First-principles data

compound; space group; case; theory; remark; result; expt.
InAl7P6As2; Cm; -; r2SCAN-L; -; "theoretical widest gap near the Fermi level 1.693 eV; theoretical gap between filled and empty levels 1.693 eV"; -
n = 3 Ruddlesden–Popper Sr4Ti3O10; -; substitutional gallium on the titanium site (site 2 of 2), doped with 16.7% gallium; hybrid DFT (HSE06); doubtful: the cells may be in different spin or electronic states, so their differences needn't come from the stated change; theoretical widest gap near the Fermi level 2.885 eV; Sr4Ti3O10 (I4/mmm): band gap 3.39 eV (film, 49.3 nm, in the basal plane, ellipsometry and reflectivity)